Compound  Space group  System  Theory  Remark  Result  measured
Al$_{2}$Cu  I4/mmm  under uniaxial strain of -1% in the [100] direction  GGA-PBEsol  -  cell length c 11.25 Å; theoretical density 4.576 g/cc; avg. NN distance r$_{NN}$ 2.606 Å; shortest Al–neighbor distance in the first coordination shell 2.606 Å; d$_{max}$ from Al to its first coordination shell 2.908 Å; mean ε$_{trans}$ 0.285 %  unstrained Al2Cu (θ', I4/mmm): a = 4.04, c = 5.8 Å; unstrained Al2Cu (θ, I4/mcm): density = 4.36 g/cm³
CuO$_{2}$Sn  P4mm  under uniaxial strain of -3% in the [100] direction  PBE+D3(BJ)  -  cell length c 4.114 Å; theoretical density 5.913 g/cc; avg. NN distance r$_{NN}$ 2.013 Å; shortest O–neighbor distance in the first coordination shell 1.915 Å; d$_{max}$ from O to its first coordination shell 1.981 Å; mean ε$_{trans}$ 1.497 %  -
AgCuIn$_{2}$S$_{2}$Se$_{2}$  P$\bar{4}$  -1.6% isotropic strain within the (100) plane  GGA-PBE  -  cell length c 11.55 Å; theoretical density 5.187 g/cc; avg. NN distance r$_{NN}$ 2.450 Å; shortest Se–neighbor distance in the first coordination shell 2.467 Å; d$_{max}$ from Se to its first coordination shell 2.635 Å; out-of-plane strain ε$_{⊥}$ for the (100) orientation 2.178 %  -
Se$_{4}$SnZr  I$\bar{4}$  +4.5% isotropic strain within the (110) plane  GGA-PBEsol  -  cell length c 11.41 Å; theoretical density 4.558 g/cc; avg. NN distance r$_{NN}$ 2.543 Å; shortest Sn–neighbor distance in the first coordination shell 2.556 Å; d$_{max}$ from Sn to its first coordination shell 2.563 Å; out-of-plane strain ε$_{⊥}$ for the (110) orientation -2.935 %  -
PtNi3AuZn3  P-4m2  +0.8% biaxial strain in the (100) plane  GGA-PBE  -  cell length c 7.611 Å; theoretical density 11.78 g/cc; avg. NN distance r$_{NN}$ 2.650 Å; shortest Pt–neighbor distance in the first coordination shell 2.661 Å; d$_{max}$ from Pt to its first coordination shell 2.711 Å; out-of-plane strain ε$_{⊥}$ for the (100) orientation -1.071 %  -
CGe$_{2}$Pb  R3m  -1.6% isotropic strain within the (11$\bar{2}$0) plane  GGA-PBEsol  -  cell length c 18.81 Å; theoretical density 7.503 g/cc; avg. NN distance r$_{NN}$ 2.161 Å; shortest C–neighbor distance in the first coordination shell 1.961 Å; d$_{max}$ from C to its first coordination shell 1.961 Å; out-of-plane strain ε$_{⊥}$ for the (11$\bar{2}$0) orientation 0.934 %  -
Na2PO8Cl  P3  +3% uniaxial strain along [0001]  GGA-PBEsol  -  cell length c 10.60 Å; theoretical density 1.306 g/cc; avg. NN distance r$_{NN}$ 1.617 Å; shortest Cl–neighbor distance in the first coordination shell 1.455 Å; d$_{max}$ from Cl to its first coordination shell 1.455 Å  -
Ag$_{2}$In$_{4}$Sn  I4mm  +1.6% isotropic strain within the (100) plane  GGA-PBEsol  -  cell length c 31.47 Å; theoretical density 8.160 g/cc; avg. NN distance r$_{NN}$ 3.009 Å; shortest Ag–neighbor distance in the first coordination shell 2.848 Å; d$_{max}$ from Ag to its first coordination shell 3.633 Å; out-of-plane strain ε$_{⊥}$ for the (100) orientation -1.879 %  -
Co$_{9}$NbTa$_{2}$  P$\bar{3}$m1  +2% isotropic strain within the (10$\bar{1}$0) plane  GGA-PBE  -  cell length c 6.418 Å; theoretical density 11.08 g/cc; avg. NN distance r$_{NN}$ 2.556 Å; shortest Ta–neighbor distance in the first coordination shell 2.556 Å; d$_{max}$ from Ta to its first coordination shell 2.619 Å; out-of-plane strain ε$_{⊥}$ for the (10$\bar{1}$0) orientation -1.292 %  -
NbSi$_{2}$V  R$\bar{3}$m  -  r²SCAN  doubtful  cell length c 16.52 Å  -
GeO$_{2}$Pb  Cmc2$_{1}$  -  GGA-PBEsol  doubtful  cell length c 10.68 Å  -
Ba2SnPbO6  P4/mmm  -1% biaxial strain in the (100) plane  GGA-PBEsol  -  cell length c 8.327 Å; theoretical density 7.907 g/cc; avg. NN distance r$_{NN}$ 2.233 Å; shortest Ba–neighbor distance in the first coordination shell 2.912 Å; d$_{max}$ from Ba to its first coordination shell 2.996 Å; out-of-plane strain ε$_{⊥}$ for the (100) orientation 0.569 %  -
Ba10N5ClBr4  R-3m  +1.5% uniaxial strain along [11-20]  GGA-PBEsol  -  cell length c 116.6 Å; theoretical density 5.220 g/cc; avg. NN distance r$_{NN}$ 2.924 Å; shortest N–neighbor distance in the first coordination shell 2.768 Å; d$_{max}$ from N to its first coordination shell 2.810 Å; mean ε$_{trans}$ -0.464 %  -
BrSbZn$_{2}$  R3m  -  PBE+D3(BJ)  doubtful  cell length c 20.48 Å  -
AuInMn$_{2}$  P4/mmm  -  GGA-PBEsol  doubtful  cell length c 5.795 Å  -
MnRbTe$_{2}$  I$\bar{4}$m2  +2% isotropic strain within the (100) plane  GGA-PBE  -  cell length c 15.10 Å; theoretical density 4.547 g/cc; avg. NN distance r$_{NN}$ 2.943 Å; shortest Te–neighbor distance in the first coordination shell 2.643 Å; d$_{max}$ from Te to its first coordination shell 2.654 Å; out-of-plane strain ε$_{⊥}$ for the (100) orientation -1.597 %  unstrained MnRbTe2 (I-4m2): a = 4.539, c = 15.055 Å (single crystal, single-crystal X-ray diffraction)